DFT results

1. gamma-TaNO, +2.25% uniaxial strain along [010]: HSE06@PBE computed band gap 3.3 eV [experiment: unstrained TaNO (C2/m): band gap = 2.03 eV (powder, optical)]
2. Y2PtPdBi2 (R3m, No. 160): GGA-PBE (remark: doubtful: so small a gap may close between the k-points) computed band gap 0.0 eV
3. BiIn2SbTe6, sheet, -2% uniaxial strain along a shortest lattice vector: HSEsol (remark: doubtful: the step to a band edge, which was taken from another method's bands, may not hold here) computed band gap 0.5 eV
4. T2-MgAl2C2 (P-3m1, No. 164): GW (G0W0@PBE) computed band gap 2.4 eV
5. In2AlP2Sb (Imm2, No. 44): GGA-PBE computed band gap 0.3 eV
6. HfTiMo2 (P2/m), at 3 GPa: BLYP computed band gap 0.0 eV
7. Cd4SeTe3 (P-4m2), on the lattice of Hg4SeTe3: HSE03 computed band gap 1.2 eV
8. Zr2PbSi3 (C2/m): WC computed band gap 0.0 eV
9. Ga4P2AsSb (Cm): GW (G0W0@PBE) computed band gap 0.8 eV
10. rutile GeO2: PBE0 computed band gap 4.3 eV [experiment: band gap = 4.6 eV (rutile, single crystal, spectroscopic ellipsometry)]
11. YSc2In2N5 (R-3m, No. 166), +1% uniaxial strain along [1-100]: GGA-PBEsol computed band gap 1.3 eV
12. NiCu5 (C2/m, No. 12), -2.25% biaxial strain in the (001) plane: LDA computed band gap 0.0 eV